First-principles data

Compound, Space group, Case, experimental value, Method, Remark, Result
tetragonal AgCuCdSiSe4, "I-4, #82", +2.4% uniaxial strain along [110], -, DD-r2SCANH, -, calculated energy band gap 1.3 eV
trigonal In2NP, "P3m1, #156", "+1.5% biaxial strain in the (0001) plane, other dimensions held", -, LDA, -, total energy per atom referenced to zero strain 5.418 meV atom⁻¹; direction-averaged in-plane stress σip (positive for tension) 2.821 GPa
hexagonal TaMo2C3, "P-6m2, #187", -, -, PBEsol, -, DOS near EF (about ±0.4 eV) 0.399 states/eV per atom
cubic MnRuPtAl, "F-43m, #216", -, -, HSE06, -, calculated energy band gap 0.0 eV
rhombohedral CdCN2, "R-3m, #166", -, -, PBEsol, -, heat of formation 1.7 eV atom⁻¹
CsRbK2O4, C2, -, -, PBEsol, -, heat of formation -1.1 eV atom⁻¹
tetragonal ScZrV2As2, "I4mm, #107", -, -, r2SCAN, -, V/N 17 A^3/atom
CaLu3, P-6m2, -, -, r2SCAN, -, "density 7.410 g/cm^3; nearest-neighbor distance averaged over all atoms 3.416 Å; unit-cell parameter a 3.538 Å; cell parameter along the c axis 11.68 Å; ⟨dNN⟩ (Lu site, 12-fold coordination) 3.520 Å"
Ba2SrRuO6, R-3, -, -, HSE06, not the ground state; doubtful, calculated energy band gap 1.2 eV
monoclinic LaYTl2Te4, "P2/m, #10", -, -, PBEsol, doubtful, low-frequency dielectric constant 22
tetragonal LuSc2InN4, "I4/mmm, #139", -, -, r2SCAN, -, electron effective mass 0.35 mₑ
orthorhombic MnFeB2, "Amm2, #38", -, -, optB88-vdW, -, DOS near EF (about ±0.2 eV) 0.568 states/eV per atom; average electron speed at the Fermi level 3.139 10⁵ m/s; spin polarization ratio near the Fermi energy -21.27 %; largest single-site spin moment (m_max) 1.875 Bohr magnetons
orthorhombic LiFeF4, "Cmmm, #65", -, -, WC, -, largest single-site spin moment (m_max) 4.048 Bohr magnetons
zinc-blende BP, F-43m, +2% uniaxial strain along [110], unstrained BP (F-43m): volume = 11.68 Å³/atom (diffraction), PBEsol, -, V/N 12 A^3/atom
cubic HfAuCuAl, "F-43m, #216", -, -, MS0, -, DOS near EF (about ±0.2 eV) 0.304 states/eV per atom; average electron speed at the Fermi level 7.496 10⁵ m/s
orthorhombic TiHfGaAl, "Pmmm, #47", -, -, PBEsol, -, V/N 17 A^3/atom